Calculated properties

compound, symmetry, case, experiment, method, remark, result
Cs₄CdAsP, R3m, "(112̄0) face, 15.5 Å film", -, r2SCAN, -, specific surface energy 0.23 J/m²
hcp Lu, -, "(0001) face, 10.7 Å film", -, LDA, -, DOS within ~0.2 eV of EF 2.103 states/eV per atom
CaAg, R-3m, -, CaAg (Cmcm): volume 27.22 Å³/atom (diffraction), PBE, -, cell volume per atom 25.8 A^3/atom
Li4GeO4, Cmcm, -, -, HSE06@PBE, -, calculated band gap Eg 5.89 eV
SnSiO₄, Cmmm, -, -, HSE06, -, calculated largest Eg near the Fermi energy 3.632 eV; calculated electronic gap between occupied and empty levels 3.632 eV
2H-BaCoO₃, -, -, BaCoO3 (P-6m2): volume 13.11 Å³/atom (diffraction), PBEsol, -, cell volume per atom 12.9 A^3/atom
gallium aluminum arsenide (Ga₂AlAs₃), P3m1, "neutral arsenic monovacancy (V_As) (next to 4 Ga), 24-atom cell", -, PBE+D3, "doubtful: the moment doesn't fit the electron count, so bands are partly filled on this k-mesh", net μ_spin per cell 0.776 μB; maximum local spin moment 0.106 μB
TiVRuC, P-3m1, -, -, PET-OMAD-S (machine-learned potential), -, elastic stiffness constant C44 34.99 GPa
SnSSe, P3̄m1, -, "SnSSe (alloy, P-3m1): band gap 1.59 eV (nanostructure, diffuse reflectance)", HSE06, -, calculated largest Eg near the Fermi energy 1.475 eV; calculated electronic gap between occupied and empty levels 1.475 eV
SiC, P3m1, "nitrogen atom occupying a carbon lattice site (N_C) (site 4 of 5), 1 in 20", -, r2SCAN, doubtful, net μ_spin per cell 0.126 μB; maximum local spin moment 0.006 μB
In₈Sb₇As, Fmm2, -, -, PBEsol, -, calculated band gap Eg 0.00 eV
TaWTe4, P-6m2, -, -, rev-vdW-DF2, -, cell length a 3.618 angstrom; c-axis lattice parameter 14.01 angstrom
Hf₂RuNi intermetallic, Fm3̄m, -, -, PBE, -, DOS within ~0.2 eV of EF 0.780 states/eV per atom; ⟨vF⟩ 3.894 10⁵ m/s; Hill shear modulus 50.54 GPa; VRH Young's modulus 138.1 GPa; elastic stiffness constant C11 216.5 GPa; elastic stiffness constant C12 150.0 GPa
Au, -, "substitutional manganese dopant (Mn_Au), 1 in 27", -, PBE, doubtful, DOS within ~0.4 eV of EF 0.335 states/eV per atom
Ge₃Si₃N₈, Cc, -, -, PBEsol, doubtful: it includes the strain energy of another functional's geometry, formation enthalpy -0.65 eV/atom
Fe₂Co₅ intermetallic, -, "(100) slab, about 8 Å thick ({310} on the underlying cubic axes), with Ru for the outermost Fe", -, PW91, -, DOS within ~0.2 eV of EF 1.446 states/eV per atom; spin polarization P close to the Fermi level -39.68 %; maximum local spin moment 2.570 μB
cubic Na₃PS₄, -, -, "Na3PS4 (P-421c): band gap 4.05 eV (powder, UV-vis diffuse reflectance)", PBE+D3, -, calculated lowest direct bandgap 2.215 eV
Hg₃Zn₃Te₂SSe₃, P31m, -, -, PET-OMAD-S+D3(BJ) (machine-learned potential), -, Hill shear modulus 16.69 GPa; VRH Young's modulus 45.56 GPa; highest Γ-point phonon frequency of the simulation cell 307.8 cm^-1; mixing enthalpy with respect to P3m1 HgZnSSe and P3m1 HgZnTeSe -3.221 meV/atom; Voigt-Reuss-Hill Poisson ratio ν_VRH 0.365; longitudinal sound velocity vl (polycrystalline) 3.321 km/s
Bi₂InSbTe₆, -, "neutral bismuth monovacancy (V_Bi) (site 2 of 2) in a sheet, 20-atom cell", -, PW91, doubtful, electron work function 5.32 eV
copper aluminum telluride (CuAlTe₂), P3m1, -, -, PBE, -, formation enthalpy -0.25 eV/atom
Sr₃Ge₂As₄, P2₁/c, "sulfur atom occupying an arsenic lattice site (S_As) (site 2 of 4), 1 in 16", -, PET-MAD-S 1.6 (machine-learned potential), -, substitution energy -1.25 eV
CrNi₃ intermetallic, P6̄m2, "(112̄0) face, 6.2 Å film", -, SevenNet-l3i5 (machine-learned potential), -, specific surface energy 2.66 J/m²
MoSSe, Pnma, "sheet, 2 layers", -, rVV10, -, electron affinity χ 4.27 eV
zirconium nitride (ZrN), P6₃/mmc, "(101̄0) face, 11.0 Å film", -, PBE, -, DOS within ~0.2 eV of EF 0.378 states/eV per atom